MgZn2 [C2/c] by revTPSS (remark: doubtful: it includes the strain energy of another functional's geometry) => E − E(P63/mmc) 119.9 meV atom⁻¹
Mg2Cd4Se3Te3 [P3m1, No. 156] by PET-OMAD-S (machine-learned potential) => ΔE_f -0.63 eV/atom
Ta3AlC [Pm-3m, No. 221] by SevenNet-l3i5 (machine-learned potential) => average volume per atom 15.5 A^3/atom
SnGeO4 [Pnc2, No. 30] by r2SCAN meta-GGA => average electron effective mass 0.21 mₑ
Hf2ZrTiO8 [Cm, No. 8], under 2 GPa by r2SCAN meta-GGA => longest O bond length in the first coordination shell 2.186 Å, ΔV/V -1.023 %
Sr2TiTaO6 [I4/m] by DFT (PBE) (remark: doubtful) => average volume per atom 12.8 A^3/atom
WMo [Cmmm], +1% uniaxial strain along [001] by DFT (PBE) (remark: doubtful) => strain energy 1.506 meV atom⁻¹
alpha-caesium tin iodide, uniaxial strain ε = +1.6% along [001] by r2SCAN meta-GGA => average volume per atom 49.3 A^3/atom; vs observed: unstrained CsSnI3 (Pnma): volume 43.59 Å³/atom (300 K, diffraction)
CuGa5S8 [P-42m, No. 111] by DFT (PBEsol) => frequency of the lowest Γ-point optical mode (negative values denote imaginary frequencies) 71.10 cm⁻¹
NbTaTi2Si4 [Pmmm, No. 47] by rev-vdW-DF2 => ΔE_f -0.43 eV/atom
ScLuO3 [P3m1, No. 156] by DFT (PBE) => m_h* (harmonic average over directions) 0.850 mₑ
CoCr2O4 (cobalt(II) chromite) [F-43m, No. 216], at the lattice parameters of CoGa2O4 by DFT (PBEsol) => net magnetization 0.84 μB per atom; vs observed: unstrained CoCr2O4 (normal cubic spinel, Fd-3m): saturation moment per atom 0.01143 μB (single crystal, magnetometry)
Hg5S3Te2 [I4/mmm, No. 139] by DFT-LDA => average volume per atom 22.9 A^3/atom
MgInAlO4 [Imma, No. 74] by MACE-MPA-0 (machine-learned potential) => average volume per atom 11.5 A^3/atom
ScSbSe2Te [R3m] by PBE+D3(BJ) => average electron effective mass 0.56 mₑ
wurtzite indium monoantimonide by r2SCAN meta-GGA => single-crystal elastic constant C44 16.66 GPa, Poisson's ratio from the Hill-averaged bulk and shear moduli 0.282, empirically predicted hardness H_V 3.217 GPa, polycrystalline longitudinal elastic wave velocity v_l 3.545 km s⁻¹, isotropic aggregate V_S 1.955 km s⁻¹, Debye temperature from elastic constants 197.8 K; vs observed: InSb (F-43m): longitudinal speed of sound 3.59 km/s (293 K), transverse speed of sound 1.91 km/s (293 K); InSb (sphalerite, F-43m): Poisson's ratio 0.27; InSb (zincblende, F-43m): Knoop hardness 223 kgf/mm² (300 K), Debye temperature 200 K (0 K)
Bi5SbSe2Te7 [P3m1, No. 156], +0.5% biaxial strain parallel to (0001) by HSE06@PBE => calculated E_g (direct) 0.325 eV
K2NiO2 [I4/mmm, No. 139] by TASK => net magnetization 0.40 μB per atom
SnGeBi2Te5 [P1, No. 1], P1-ordered, unlike-pair fraction 44% by DFT (PBE) => energy difference ΔE with respect to the Cm ordered configuration 1.397 meV atom⁻¹
Sr2FeBiO6 [P4/mmm], on the lattice of Sr2FeNbO6 by r2SCAN meta-GGA => net magnetization 0.46 μB per atom
Sr2SeSO6 [Pm, No. 6] by SevenNet-l3i5 (machine-learned potential) => ΔE_f -2.03 eV/atom
BiSbIBr5, nanosheet, under an in-plane biaxial strain of +0.75% by DFT-LDA (remark: doubtful) => E_vac − E_VBM 7.07 eV
SiGe [P3m1, No. 156] by DFT (PBE) => average volume per atom 22.1 A^3/atom
Nb3Ru2Al7 [Fmmm, No. 69] by DFT (PBEsol) => ρ 6.061 g cm⁻³, average nearest-neighbor distance 2.719 Å, a 5.461 Å, b lattice parameter 8.148 Å, lattice parameter c 16.50 Å, average of the 12 shortest interatomic distances from the Ru site 2.784 Å
Ni2PAs [Amm2, No. 38], Amm2-ordered, unlike-pair fraction 61% by DFT (PBE) => ΔE_f -0.30 eV/atom
GaAlN2 [P3m1, No. 156] by DFT (PBE) => average volume per atom 11.2 A^3/atom
Cu4OS [P-43m], +2% uniaxial strain along [111], other dimensions held by GW (G₀W₀@LDA) => calculated band gap 1.82 eV
pyrochlore lutetium stannate by MACE-MPA-0 (machine-learned potential) => average volume per atom 12.5 A^3/atom
HfGe2SiO8 [Pmmm, No. 47] by DFT (PBE) => ρ 6.486 g cm⁻³, average nearest-neighbor distance 1.894 Å, a 2.935 Å, b lattice parameter 6.468 Å, lattice parameter c 6.471 Å, average of the 6 shortest interatomic distances from the Hf site 2.025 Å
ScCu2GaO4 [P-3m1, No. 164], at the lattice parameters of ScCu2InO4 by SCAN => calculated band gap 0.89 eV
TaNbC2 [R-3m, No. 166] by PET-OMat-S (machine-learned potential) => frequency of the lowest Γ-point optical mode (negative values denote imaginary frequencies) 92.91 cm⁻¹
MnSn2 [I4/mcm], -0.5% uniaxial strain along [100] by PET-OMat-S (machine-learned potential) => strain energy 0.203 meV atom⁻¹, axial stress under uniaxial loading (tensile positive) -0.712 GPa